At the MACE-MPA-0 (machine-learned potential) level, tetragonal WSiC2 (I-42d) ((001) plane strained biaxially by -2%) shows a cell volume per atom of 11.6 A^3/atom.
According to CHGNet 0.3.0 (machine-learned potential), ferroelectric NaNO2 (+1.6% [010] uniaxial strain) has a strain energy E_s of 0.461 meV/atom and a uniaxial stress σ (positive in tension) of 0.421 GPa.
According to rVV10, hcp Sc (P63/mmc) (+2.25% biaxial strain in the (10-10) plane, other dimensions held) has an electronic density of states near the Fermi level (within about 0.2 eV) of 2.161 states/eV per atom and a Fermi-surface average of v_F of 2.148 10⁵ m/s.
At the WC level, orthorhombic MnFePtNi (Cmmm) (4.5 GPa) shows an electronic density of states near the Fermi level (within about 0.2 eV) of 1.076 states/eV per atom, a spin polarization P close to the Fermi level of -8.92 % and a maximum site-projected spin moment of 2.553 Bohr magnetons.
At the PBEsol level, tetragonal PbSrZr2O6 (P4/mmm) shows a cell volume per atom of 14.2 A^3/atom.
At the PET-OMat-S (machine-learned potential) level, cubic Os4AlGaO8 (F-43m) shows a cell volume per atom of 11.8 A^3/atom.
According to revPBE, trigonal MnRuCo2Pb2 (P-3m1) (+1.5% [1-100] uniaxial strain) has a total magnetic moment per atom of 0.94 μB per atom.
At the r2SCAN+D3(BJ) level, Zr2NbC3 (P-3m1) shows an E_form of -0.98 eV/atom.
According to r2SCAN, rhombohedral Ga3AlSb4 (R3m) has a theoretical E_gap of 0.59 eV.
According to PBE, monoclinic Sr2HfSnO6 (C2/m) has a theoretical direct gap E_g,dir of 4.289 eV.
According to PBEsol, trigonal Cd2Zn6S5Se3 (P3m1) ((11-20) plane strained biaxially by +1.5%) has an electron band mass of 0.12 m0.
According to PBE, orthorhombic BaCd2S3 (Cmmm) has an electronic density of states near the Fermi level (within about 0.2 eV) of 0.084 states/eV per atom.
At the PBEsol level, tetragonal HfO2 (P4_2/nmc) ((001) plane strained biaxially by +4.5%, remaining dimensions unchanged) (remark: doubtful) shows a hole effective mass (harmonic mean over directions) of 1.317 m0 and a strain energy E_s of 78.30 meV/atom.
At the r2SCAN level, orthorhombic GaAl5P6 (Pmm2) shows a cell volume per atom of 20.5 A^3/atom.
According to PBE, rhombohedral Zn5S3Se2 (R3m) has a hole effective mass (harmonic mean over directions) of 0.332 m0.
At the Stillinger-Weber (force field) level, Hg4S2SeTe (P3m1) (-1% biaxial strain in the (11-20) plane) shows a strain energy E_s of 1.354 meV/atom and an average of the two in-plane principal stresses (tension taken as positive) of -0.784 GPa.
At the PBE level, hexagonal K5AgS3 (P-62m) (remark: doubtful) shows a hole effective mass (harmonic mean over directions) of 4.516 m0.
At the optB88-vdW level, tetragonal As4PI (P4mm) (remark: doubtful) shows an electronic density of states near the Fermi level (within about 0.2 eV) of 0.480 states/eV per atom.
According to PET-OMAD-S (machine-learned potential), tetragonal Pb5STe4 (I4/mmm) (+1.5% [100] uniaxial strain) has a cell volume per atom of 32.1 A^3/atom.
Measurements on unstrained Lu2O3 (phase not stated) find a density of 9.42 g/cm³ (cubic). At the PBEsol level, A-type Lu2O3 (P-3m1) ((0001) plane strained biaxially by -1.5%) shows a length of lattice vector a of 3.510 Å, a length of lattice vector c of 5.815 Å, a density of 10.65 g/cm^3, an average nearest-neighbor distance of 2.195 Å, a shortest Lu–neighbor distance in the first coordination shell of 2.122 Å and a d_max from Lu to its first coordination shell of 2.487 Å.
Experimentally, unstrained Zn3P2O8 (C2/c) has a volume of 12.80 Å³/atom (diffraction). At the PBE level, monoclinic Zn3P2O8 (C2/c) (+2.4% [001] uniaxial strain) shows a cell volume per atom of 13.9 A^3/atom.
At the PBE+D3 level, orthorhombic perovskite MgGeO3 (-3% [001] uniaxial strain) shows a hole effective mass (harmonic mean over directions) of 1.635 m0, a strain energy E_s of 7.229 meV/atom and a uniaxial stress σ (positive in tension) of -8.058 GPa.
At the r2SCAN+rVV10 level, BiVAs2Br2 (Pmm2) shows an electronic density of states near the Fermi level (within about 0.4 eV) of 0.279 states/eV per atom and a maximum site-projected spin moment of 2.413 Bohr magnetons.
At the PET-MAD-S 1.6 (machine-learned potential) level, Pb2SSe (R-3m) (-1.5% biaxial strain in the (0001) plane) shows a cell volume per atom of 27.8 A^3/atom.